First-principles data

Calculations on half-Heusler MgCuSb ((001)-plane biaxial strain: -1.5%) with DFT-PBE yield a theoretical E_gap of 0.00 eV. Calculations on permingeatite (Cu3SbSe4) with DFT-PBE yield an electronic DOS in a window of about ±0.2 eV centered on the Fermi energy of 0.436 states/eV per atom. Calculations on In2GaP2As (Imm2, no. 44) with DFT-PBE yield a hole eff. mass (directional harmonic avg.) of 0.078 mₑ. Calculations on TeI (Aea2, no. 41) with rev-vdW-DF2 yield an atomic volume of 37.4 Å³ per atom. Experimentally, TeI (P-1) has a volume of 38.41 Å³/atom (diffraction). With DFT-PBEsol, we obtain for YBiV2O8 (I-4m2, no. 119) ((110)-plane biaxial strain: -3%) an atomic volume of 13.4 Å³ per atom. With PET-OMat-S (machine-learned potential), we obtain for PdVGeSi (Pm) a bulk modulus of 137 GPa. With PET-OMat-S (machine-learned potential), we obtain for TaGeSi (I4mm, no. 107) (+1% uniaxial strain parallel to [110]) a total energy per atom referenced to zero strain of 1.612 meV atom⁻¹ and a uniaxial stress (tension positive) of 3.182 GPa. With DFT-PBEsol, we obtain for CdHgSSe (R3m, no. 160) (-0.5% uniaxial strain parallel to [0001]) a lowest q = 0 optical phonon frequency ν_opt (minus sign if imaginary) of 28.04 cm⁻¹. Calculations on PbSiGe2 (P-4m2, no. 115) with rSCAN yield an electronic DOS in a window of about ±0.2 eV centered on the Fermi energy of 0.054 states/eV per atom. With DFT-PBE, we obtain for Ga3PBiSb (Imm2) (remark: doubtful) an electronic DOS in a window of about ±0.2 eV centered on the Fermi energy of 0.057 states/eV per atom. With PET-OMAD-S+D3(BJ) (machine-learned potential), we obtain for ZnCdSSe (Pm, no. 6) (-1% uniaxial strain parallel to [010]) a total energy per atom referenced to zero strain of 0.452 meV atom⁻¹ and a uniaxial stress (tension positive) of -0.631 GPa. With PW91, we obtain for NiWO4 (P2/c, no. 13) ((001)-plane biaxial strain: +0.75%) a net spin moment of 0.33 μB/atom. Calculations on LiAuS (P63/mmc) with DFT-PBEsol yield an average nearest-neighbor distance of 2.593 Å, a lattice parameter a of 4.162 Å, a c-axis lattice parameter of 7.003 Å and a ⟨d⟩ from the S site to its 3 NNs of 2.403 Å. With PET-OMAD-S (machine-learned potential), we obtain for NaPdPSe4 (I4/mcm, no. 140) a heat of formation of -0.42 eV atom⁻¹. Calculations on AuAg9In2 (Cmmm, no. 65) (+1.6% uniaxial strain parallel to [100]) with optB88-vdW yield an atomic volume of 18.5 Å³ per atom. With DFT (r2SCAN), we obtain for SiO2 (P6522, no. 179) (+1.5% uniaxial strain parallel to [0001]) a lowest q = 0 optical phonon frequency ν_opt (minus sign if imaginary) of -45.19 cm⁻¹, a one-third of the trace of the high-frequency dielectric tensor of 1.934, a polarization-averaged long-wavelength refractive index of 1.391 and a birefringence (n_e − n_o) of 0.010. In the lab, unstrained SiO2 (quartz, P3121) shows a refractive index of 1.544 (optical frequencies) and a size of the birefringence of 0.009 (approximate value). In the lab, unstrained SiO2 (α-quartz, P3121) shows an electronic permittivity of 2.4. With LAK, we obtain for MoCoB (Pnma, no. 62) ((010)-plane biaxial strain: +0.5%) an electronic DOS in a window of about ±0.4 eV centered on the Fermi energy of 0.469 states/eV per atom. Calculations on RhPtAl2 (P4/mmm, no. 123) with DFT-PBEsol yield an electronic DOS in a window of about ±0.2 eV centered on the Fermi energy of 0.403 states/eV per atom and an average electron speed at the Fermi level of 5.833 10⁵ m/s. Calculations on Rb2CaHfSe4 (C2/m, no. 12) (+2.4% uniaxial strain parallel to [100]) with DFT-PBE yield a total energy per atom referenced to zero strain of 2.691 meV atom⁻¹ and a uniaxial stress (tension positive) of 1.256 GPa. With DFT-PBEsol, we obtain for In4PAs2Sb (I-42m, no. 121) a bulk modulus of 54 GPa. Calculations on TiMoS4 (P-6m2) with GFN1-xTB (tight binding) (remark: doubtful: it relaxed to a cell whose proportions differ from the given one's by over 8%) yield an atomic volume of 17.6 Å³ per atom. Calculations on Ag2TaAsO6 (R-3, no. 148) with MACE-MPA-0 (machine-learned potential) yield a lowest q = 0 optical phonon frequency ν_opt (minus sign if imaginary) of 73.04 cm⁻¹. With DFT-PBE, we obtain for Ti2Ni (Fd-3m, no. 227) (P = 1.5 GPa) (remark: doubtful: the average over energy may be far from the value at the Fermi level itself, and can even change the other way) an electronic DOS in a window of about ±0.4 eV centered on the Fermi energy of 1.453 states/eV per atom. With MACE-MPA-0+D3(BJ) (machine-learned potential), we obtain for rock-salt ZnS an atomic volume of 15.8 Å³ per atom. As measured, ZnS (8-layer polytype, P63mc) has a volume of 19.71 Å³/atom (diffraction).